{"formula": "Bi2Te2S", "sg": "R-3m", "xc": "LDA", "remark": "without LO-TO splitting", "highest Γ-point phonon frequency [cm⁻¹]": 196}
{"formula": "Hg₂Cd₄SSe₅", "sg": "No. 156", "xc": "Stillinger-Weber (force field)", "shear modulus (VRH average) [GPa]": 27.77, "Young's modulus (Voigt–Reuss–Hill average) [GPa]": 71.33, "elastic modulus C11 [GPa]": 94.68, "elastic modulus C12 [GPa]": 37.74, "elastic modulus C13 [GPa]": 33.32, "elastic modulus C33 [GPa]": 97.53}
{"formula": "ordered InSe₀.₅S₀.₅", "sg": "No. 164", "xc": "r2SCAN+D3(BJ)", "directional harmonic mean hole mass ⟨1/mh*⟩⁻¹ [m₀]": 0.259}
{"formula": "Pb2HfTiO6", "sg": "P4mm", "xc": "GW (G0W0 from PBE)", "calculated smallest valence-to-conduction band gap at the same k-point [eV]": 3.567}
{"formula": "bcc Ti", "xc": "GFN1-xTB (tight binding)", "V/N [Å³ per atom]": 18, "experimental value": "volume = 17.68 Å³/atom (298 K, diffraction)"}
{"formula": "ordered WS₀.₅Se₁.₅", "sg": "No. 31", "case": "-1.5% biaxial strain in the (001) plane", "xc": "PBE+D3(BJ)", "directional harmonic mean hole mass ⟨1/mh*⟩⁻¹ [m₀]": 0.877, "E(ε) − E(0) [meV atom⁻¹]": 7.085, "avg. in-plane stress (+ = tension) [GPa]": -3.940}
{"formula": "SnLuPBr", "sg": "No. 160", "xc": "LDA", "near-Fermi-level density of states (DOS, window half-width ≈ 0.2 eV) [states/eV per atom]": 0.625, "mean Fermi velocity ⟨vF⟩ [10⁵ m/s]": 2.386}
{"formula": "KLiSnN₂ (potassium lithium tin nitride)", "sg": "No. 115", "case": "+0.5% biaxial strain in the (100) plane", "xc": "PET-OMat-S (machine-learned potential)", "remark": "without LO-TO splitting", "highest Γ-point phonon frequency [cm⁻¹]": 524}
{"formula": "Cu2MgSiS4", "sg": "P-3m1", "xc": "r2SCAN", "remark": "doubtful: it includes the strain energy of another functional's geometry", "formation energy from the elements [eV per atom]": -0.5}
{"formula": "YSc₅N₆ (yttrium scandium nitride)", "sg": "No. 47", "case": "+1.6% biaxial strain in the (001) plane", "xc": "r2SCAN", "largest Y–ligand distance in the first coordination shell [Å]": 2.375, "relative change in the (001) interplanar spacing [%]": -0.682}
{"formula": "Ga2Al3BN6", "sg": "P3m1", "xc": "PBEsol", "directional harmonic mean hole mass ⟨1/mh*⟩⁻¹ [m₀]": 0.651}
{"formula": "ZrTi3O8", "sg": "P2/m", "case": "+3% biaxial strain in the (100) plane, other dimensions held", "xc": "PET-OMAD-S (machine-learned potential)", "E(ε) − E(0) [meV atom⁻¹]": 29.43, "avg. in-plane stress (+ = tension) [GPa]": 13.62}
{"formula": "NiTeSe", "sg": "P3m1", "xc": "PW91", "near-Fermi-level density of states (DOS, window half-width ≈ 0.2 eV) [states/eV per atom]": 0.485, "mean Fermi velocity ⟨vF⟩ [10⁵ m/s]": 5.197}
{"formula": "LiC (lithium carbide)", "sg": "No. 71", "xc": "GW (G0W0 from PBEsol)", "calculated band-gap energy [eV]": 5.4}
{"formula": "Ba₃Ru₂S₇ (barium ruthenium sulfide)", "sg": "No. 12", "case": "at 1 GPa", "xc": "LDA", "near-Fermi-level density of states (DOS, window half-width ≈ 0.4 eV) [states/eV per atom]": 0.692}
{"formula": "GaAlP2", "sg": "Cm", "xc": "PW91", "remark": "doubtful: it includes the strain energy of another functional's geometry", "formation energy from the elements [eV per atom]": -0.5}
{"formula": "HfGeO₄", "sg": "No. 65", "case": "+2% biaxial strain in the (001) plane", "xc": "LAK", "calculated smallest valence-to-conduction band gap at the same k-point [eV]": 2.401}
{"formula": "Mn₂PCl", "sg": "No. 156", "case": "spins alternating (0001) planes", "xc": "PBEsol", "c [Å]": 7.630}
{"formula": "wurtzite GaP", "sg": "P63mc", "case": "-1.6% uniaxial strain along [0001]", "xc": "PBEsol", "wavenumber of the lowest-lying optical phonon at the Brillouin zone centre (negative if imaginary) [cm⁻¹]": 70.23}
{"formula": "Ba₂ZrTiO₆ (barium zirconium titanium oxide)", "sg": "No. 225", "xc": "PBEsol", "formation energy from the elements [eV per atom]": -3.3}
{"formula": "TaTiSeTe₃", "sg": "No. 156", "case": "on the lattice of WTaSeTe3", "xc": "rev-vdW-DF2", "nearest-neighbor distance averaged over all atoms [Å]": 2.705, "⟨dNN⟩ (Ti site, 6-fold coordination) [Å]": 2.668}
{"formula": "Ru", "case": "+0.75% biaxial strain in the (0001) plane", "xc": "optB86b-vdW", "near-Fermi-level density of states (DOS, window half-width ≈ 0.2 eV) [states/eV per atom]": 0.796, "mean Fermi velocity ⟨vF⟩ [10⁵ m/s]": 6.788, "E(ε) − E(0) [meV atom⁻¹]": 3.095, "avg. in-plane stress (+ = tension) [GPa]": 4.894}
{"formula": "EuReBC", "sg": "Pmmn", "xc": "PBE+U", "cell parameter a [Å]": 3.464, "cell parameter along the b axis [Å]": 11.08, "c [Å]": 6.004}
{"formula": "MgCd₂ZnTe₄ (magnesium cadmium zinc telluride)", "sg": "No. 8", "xc": "MACE-MPA-0+D3(BJ) (machine-learned potential)", "bulk elastic modulus [GPa]": 41}